Simulation summary

| Formula | Symmetry | Case | Theory | Remark | Result | experimental value |
|---|---|---|---|---|---|---|
| Hf3ZrPt4Al2Bi2 | C2 | - | r2SCAN meta-GGA | - | ΔEf -1.0 eV/atom | - |
| Pb7Se2Te5 | P-1 | neutral selenium on the tellurium site (Se(Te)) (site 1 of 3), 28-atom supercell | PBEsol0 | - | calculated widest band gap in the vicinity of the Fermi level 1.438 eV; calculated electronic gap between occupied and empty levels 1.438 eV | - |
| FeZnO3 | R-3 | cadmium incorporated on the zinc sublattice (Cd(Zn)), substitution level 1/8 | r2SCAN meta-GGA | - | total magnetic moment per cell 32 Bohr magnetons | - |
| Y5Ag | P4/mmm | scandium incorporated on the yttrium sublattice (Sc(Y)) (site 1 of 3), substitution level 1/20 | r2SCAN meta-GGA | - | near-Fermi-level density of states (DOS, window half-width ≈ 0.4 eV) 1.450 states/eV per atom | - |
| ZnInAsTe(11-20) slab | R3m | 8.6 Å thick film | HSE06 hybrid DFT | - | calculated Eg^dir 1.764 eV | - |
| In7GaSe8 | Cm | free-standing 2D crystal, 1 monolayer | N12 | doubtful: it includes the strain energy of another functional's geometry | ΔEf -0.5 eV/atom | - |
| Ca4AuZn | P4/mmm | neutral gold monovacancy (V(Au)), 24-atom supercell | r2SCAN meta-GGA | - | near-Fermi-level density of states (DOS, window half-width ≈ 0.4 eV) 0.797 states/eV per atom | - |
| Ti3Ru2Au | P4/mmm | (110) surface, 8.6 Å film | DFT (PBEsol) | - | γ_surf 2.2 J/m² | - |
| GaAl3Sb4 | Cc | titanium incorporated on the aluminum sublattice (Ti(Al)) (site 1 of 3), substitution level 1/12 | DD-RSH-CAM | doubtful | calculated widest band gap in the vicinity of the Fermi level 1.358 eV; calculated electronic gap between occupied and empty levels 1.358 eV | - |
| YRh3Sn2 | P6mm | neutral rhodium on the tin site (Rh(Sn)), 36-atom supercell | HSE06 hybrid DFT | - | near-Fermi-level density of states (DOS, window half-width ≈ 0.4 eV) 0.376 states/eV per atom | - |
| PdNi5 | P-6m2 | - | EAM (force field) | - | bulk elastic modulus 150 GPa | - |
| Li2HgSiSe4 | I-42m | - | DFT (PBEsol) | - | electron effective mass 0.16 mₑ | - |
| Ba3SrCu2Si4O14 | Cm | - | r2SCAN0 | - | largest on-site spin moment 0.820 Bohr magnetons; mixing enthalpy with respect to P-421m Ba2CuSi2O7 and P-421m Sr2CuSi2O7 -0.258 meV per atom | - |
| Pt3Cu5 | Cmmm | lithium incorporated on the copper sublattice (Li(Cu)) (site 1 of 3), substitution level 1/20 | HSE06 hybrid DFT | - | substitutional energy -0.5 eV | - |
| Cs3Al2GaBi3H3 | R3 | - | DFT (PBEsol) | - | polycrystalline longitudinal elastic wave velocity vl 2.799 km/s; vt (polycrystal) 1.611 km/s; Debye characteristic temperature from elastic data 172.9 K | - |
| Mn2CoIn | F-43m | neutral manganese monovacancy (V(Mn)) (next to 4 Co and 4 Mn), vs. pure elements, 32 atoms/cell | AM05 | doubtful: it includes the strain energy of another functional's geometry | E_f 2.0 eV | - |
| SrCuBi(11-20) slab | P-6m2 | 4.5 Å thick film | DFT (PBEsol) | - | γ_surf 0.7 J/m² | - |
| ZrS2(0 0 1) slab | Fd-3m | 5.1 Å thick film | HSE06 hybrid DFT | - | IP 6.6 eV | ZrS2 (P-3m1): ionisation energy 6.9 eV (single crystal, (001) face, photoemission threshold) |
| K2BaThS4 | P2/m | neutral interstitial krypton atom (Kr(i)), vs. pure elements, 32 atoms/cell | PET-OMat-S+D3(BJ) (machine-learned potential) | - | E_f 1.8 eV | - |
| AsO2 | - | phosphorus incorporated on the oxygen sublattice (P(O)) (site 1 of 3) in a sheet, substitution level 1/16 | r2SCAN meta-GGA | doubtful | electron affinity 6.1 eV | - |
| Ni5GaSe2 | - | neutral selenium monovacancy (V(Se)) in a sheet, 32-atom supercell | HSE06 hybrid DFT | doubtful | vacuum work function 5.2 eV | - |
| AlMgZnSbO6 | R3 | - | HSE06 hybrid DFT | - | ΔEf -2.2 eV/atom | - |
| Se | C2/c | - | r2SCAN+D3(BJ) | doubtful: it relaxed to a cell whose proportions differ from the given one's by over 8% | electron effective mass 0.22 mₑ | - |
| SrCuTeO6 | P312 | neutral oxygen self-interstitial (O(i)), 27-atom supercell | PBEsol+DMFT | - | maximum dynamically screened moment of a d shell in the paramagnetic state 0.825 Bohr magnetons; largest instantaneous d-shell magnetic moment 1.089 Bohr magnetons | - |
| InGa3Se4 | P2/m | sheet, 1 layer | PBEsol+D3(BJ) | doubtful | IP 5.8 eV | - |
| YFeC | P42/mmc | strontium incorporated on the yttrium sublattice (Sr(Y)), substitution level 1/8 | PBEsol+SOC | - | near-Fermi-level density of states (DOS, window half-width ≈ 0.4 eV) 0.871 states/eV per atom; largest on-site spin moment 1.533 Bohr magnetons; largest magnitude of the atomic orbital moment μL 0.055 Bohr magnetons | - |
| rock-salt ScS | Fm-3m | - | HSE06 hybrid DFT | - | near-Fermi-level density of states (DOS, window half-width ≈ 0.4 eV) 0.435 states/eV per atom | - |
| Rb2OsCl4Br2(1 0 1) slab | I4/mmm | 11.6 Å thick film | mTASK | - | electron affinity 4.4 eV | - |
| Ti4SnN2O | Amm2 | - | PBEsol+DMFT | - | maximum dynamically screened moment of a d shell in the paramagnetic state 0.130 Bohr magnetons; largest instantaneous d-shell magnetic moment 1.555 Bohr magnetons; mass enhancement m*/m 1.222 | - |
| Ni2SnSb | - | (010) film, about 10 Å thick (on the ordered crystal's own axes), with Au for the outermost Sn | N12 | - | vacuum work function 4.4 eV | - |
| TaIr2 | Cmmm | - | DFT (PBEsol) | - | bulk elastic modulus 333 GPa | - |
| SrBi2HfS5O | P1 | - | DFT (PBEsol) | - | average volume per atom 25 A^3/atom | - |